Computed values

According to rVV10, cubic spinel Ge$_3$N$_4$ has an elastic stiffness c33 of 321 GPa, an elastic stiffness c44 of 202 GPa and an elastic stiffness c66 of 202 GPa.
According to AM05, ZnWO4 (space group P2/c) has an elastic stiffness c33 of 283 GPa, an elastic stiffness c44 of 62.9 GPa and an elastic stiffness c66 of 21.4 GPa.
According to optB86b-vdW, ErPdBi (space group F-43m) has an elastic stiffness c33 of 138 GPa, an elastic stiffness c44 of 41.8 GPa and an elastic stiffness c66 of 41.8 GPa.
According to DFT-HSE06, karrooite (MgTi2O5) (space group Cmcm) has an elastic stiffness c33 of 276 GPa, an elastic stiffness c44 of 83.6 GPa and an elastic stiffness c66 of 57.4 GPa.
According to SCAN, Cs2CuCl4 (space group Pnma) has an elastic stiffness c33 of 26.7 GPa, an elastic stiffness c44 of 2.3 GPa and an elastic stiffness c66 of 4.6 GPa.
According to optB86b-vdW, orthorhombic SnSe (space group Pnma, no. 62) has an elastic stiffness c33 of 39.7 GPa, an elastic stiffness c44 of 38.3 GPa and an elastic stiffness c66 of 15.3 GPa.
According to r²SCAN0, AlB2-type HfB$_2$ (space group P6/mmm, no. 191) has an elastic stiffness c33 of 490 GPa, an elastic stiffness c44 of 290 GPa and an elastic stiffness c66 of 302 GPa.
At the MS2 level, CeVO4 (space group I41/amd) shows an elastic stiffness c33 of 262 GPa, an elastic stiffness c44 of 38.8 GPa and an elastic stiffness c66 of 9.3 GPa.
At the HSE06+D3 level, Cu3SbSe4 (space group I-42m) shows an elastic stiffness c33 of 92.7 GPa, an elastic stiffness c44 of 37.9 GPa and an elastic stiffness c66 of 39.1 GPa.
According to PBE+D3, calcite-type CdCO$_3$ has an elastic stiffness c33 of 97.4 GPa, an elastic stiffness c44 of 33.3 GPa and an elastic stiffness c66 of 43.0 GPa.
According to HSEsol, chalcopyrite ZnSnP$_2$ (space group I-42d, no. 122) has an elastic stiffness c33 of 120 GPa, an elastic stiffness c44 of 57.8 GPa and an elastic stiffness c66 of 57.2 GPa.
At the LAK level, kagome metal CsTi$_3$Bi$_5$ shows an elastic stiffness c33 of 19.4 GPa, an elastic stiffness c44 of 8.0 GPa and an elastic stiffness c66 of 22.4 GPa.
According to r²SCAN+D4, pyrite-type NiS$_2$ (space group Pa-3, no. 205) has an elastic stiffness c33 of 199 GPa, an elastic stiffness c44 of 70.8 GPa and an elastic stiffness c66 of 70.8 GPa.
At the rVV10 level, CaSnO3 (space group Pnma) shows an elastic stiffness c33 of 231 GPa, an elastic stiffness c44 of 67.5 GPa and an elastic stiffness c66 of 85.5 GPa.
At the vdW-DF3-opt2 level, titanite (CaTiSiO$_5$) (space group C2/c, no. 15) shows an elastic stiffness c33 of 244 GPa, an elastic stiffness c44 of 49.1 GPa and an elastic stiffness c66 of 63.3 GPa.
According to BLYP, eulytite (Bi$_4$Si$_3$O$_{12}$) has an elastic stiffness c33 of 108 GPa, an elastic stiffness c44 of 44.5 GPa and an elastic stiffness c66 of 44.5 GPa.
According to DFT-PBE, spinel ZnCr2S4 (space group Fd-3m) has an elastic stiffness c33 of 132 GPa, an elastic stiffness c44 of 45.0 GPa and an elastic stiffness c66 of 45.0 GPa.
At the vdW-DF2 level, delafossite CoPdO$_2$ (space group R-3m, no. 166) shows an elastic stiffness c33 of 435 GPa, an elastic stiffness c44 of 54.3 GPa and an elastic stiffness c66 of 85.7 GPa.
According to optB88-vdW, monoclinic ZrO$_2$ (space group P2$_1$/c, no. 14) has an elastic stiffness c33 of 224 GPa, an elastic stiffness c44 of 83.3 GPa and an elastic stiffness c66 of 125 GPa.
At the PBE+D3 level, L12 Ni$_3$Si shows an elastic stiffness c33 of 343 GPa, an elastic stiffness c44 of 150 GPa and an elastic stiffness c66 of 150 GPa.
According to r²SCAN0, FeAl2O4 (space group Fd-3m) has an elastic stiffness c33 of 289 GPa, an elastic stiffness c44 of 131 GPa and an elastic stiffness c66 of 131 GPa. When FeAl2O4 (Fd-3m) is measured, the C44 is 133.5 GPa (single crystal, MHz ultrasonics).
According to revPBE+D3, rock-salt NaBr (space group Fm-3m) has an elastic stiffness c33 of 54.2 GPa, an elastic stiffness c44 of 9.7 GPa and an elastic stiffness c66 of 9.7 GPa. Experiment gives it a C44 of 9.7 GPa (rock-salt, single crystal, 293 K).
At the optB88-vdW level, L10 NbIr shows an elastic stiffness c33 of 440 GPa, an elastic stiffness c44 of 128 GPa and an elastic stiffness c66 of 46.8 GPa.
At the rev-vdW-DF2 level, AlB2-type VB2 (space group P6/mmm) shows an elastic stiffness c33 of 490 GPa, an elastic stiffness c44 of 228 GPa and an elastic stiffness c66 of 282 GPa.